First-principles data

rhombohedral Al₂YLaO₆ (R32), 1:1 superlattice; PBEsol; V/N: 10.5 A^3/atom
hexagonal Sb (P6/mmm); PBEsol; V/N: 27.9 A^3/atom [lab value: Sb (R-3m): volume = 30.21 Å³/atom (299 K, diffraction)]